Simulation summary

| Compound | Symmetry | Case | experiment | Functional | Remark | Result |
|---|---|---|---|---|---|---|
| tau-manganese aluminum | - | under biaxial strain of -1.6% in the (110) plane | - | GGA-PBEsol | - | lowest zone-center optical phonon frequency (negative if imaginary) 292.3 cm-1 |
| BePbZn2S4 | I-42m | - | - | r²SCAN | without LO-TO splitting | ω_max(Γ) 509 cm-1 |
| orthorhombic chromium thiobromide | Pmmn | - | optical gap = 1.37 eV (20 K, exciton resonance from polarised reflectance) | HISS | - | calculated bandgap energy 2.27 eV |
| β-bismuth orthoarsenate | - | - | volume = 12.58 Å³/atom (diffraction) | PET-MAD-S 1.6 (machine-learned potential) | - | volume per atom 12.6 A^3/atom |
| In2B2AsSb3 | P-4m2 | - | - | HSE06 | without LO-TO splitting | ω_max(Γ) 541 cm-1 |
| orthorhombic magnesium metagermanate | Pmma | - | MgGeO3 (Pbca): optical gap = 5.68 eV (polycrystal, 295 K, diffuse reflectance) | LDA | - | calculated smallest valence-to-conduction band gap at the same k-point 2.165 eV |
| rhombohedral Pt3Sn2S2 | R-3m | - | - | r²SCAN | - | ΔHf -0.40 eV per atom |
| trigonal MgCd3SeTe3 | P3m1 | +1.5% uniaxial deformation along [11-20], cell otherwise fixed | - | HSE06 | without LO-TO splitting | ω_max(Γ) 258 cm-1 |
| orthorhombic Sr3BaS4 | Cmmm | - | - | SCAN+rVV10 | - | calculated bandgap energy 2.70 eV |
| orthorhombic Sn5Ge2Si3 | Imm2 | under biaxial strain of -0.8% in the (100) plane | - | HSE06 | - | calculated bandgap energy 0.00 eV |
| tetragonal BaCrNiAs2 | I-4m2 | external pressure of 16 GPa | - | optPBE-vdW | - | magnetization M 0.37 μB/atom |
| monoclinic Fe2O5 | C2/m | at the lattice parameters of Ru2O5 | - | GGA-PBEsol | - | lowest zone-center optical phonon frequency (negative if imaginary) -374.3 cm-1 |
| triclinic Al2SnSi3O11 | P1 | - | - | SCAN+rVV10 | doubtful: the cell and its end members may not have kept one structure | E_mix (ref. Al2Si4O11 and Al2Sn4O11, both P-1) 78.76 meV atom⁻¹ |
| orthorhombic Si2GeSn | Fmm2 | uniaxial strain ∥ [001]: +1% | - | r²SCAN | - | longest Ge bond length in the first coordination shell 2.598 Å; ⟨ε⊥⟩ -0.281 % |
| tetragonal Rb2MgSiSe4 | I-42m | at the lattice parameters of Rb2MgSiS4 | - | HSE06 | - | lowest zone-center optical phonon frequency (negative if imaginary) 66.94 cm-1 |
| tetragonal Rh4Cu | I4/m | - | - | WC | - | density of electronic states g(E) within roughly 0.4 eV on either side of the Fermi level 1.300 states/eV per atom |